DFT results

formula  space group  method  remark  result  experiment
L12 VIr$_{3}$  -  TM  -  volume 14 Å³/atom  volume = 13.83 Å³/atom (diffraction)
Sc$_{2}$Cu$_{3}$RhSi$_{4}$  C222, orthorhombic  PBEsol  -  v$_{L}$ (polycrystal) 6.276 km/s; isotropic aggregate V$_{S}$ 3.263 km/s; Debye temperature derived from elastic moduli 445.5 K  -
CsRbZn$_{2}$As$_{2}$  P$\bar{3}$m1, trigonal  PET-OMat-S (machine-learned potential)  -  min. optical phonon freq. at Γ (imag. as negative) 36.99 cm^-1; directionally averaged lattice thermal conductivity κ$_{L}$ at 300 K 2.251 W/(m·K); κ$_{L}$ perpendicular to c at 300 K 2.986 W/(m·K); lattice thermal conductivity κ$_{L}$ along c at 300 K 0.781 W/(m·K); average lattice thermal conductivity of the isotopically pure crystal at 300 K 2.283 W/(m·K)  -
BaAgCuZn  R3m  SevenNet-l3i5 (machine-learned potential)  without LO-TO splitting  highest optical phonon frequency at Γ 174 cm^-1  -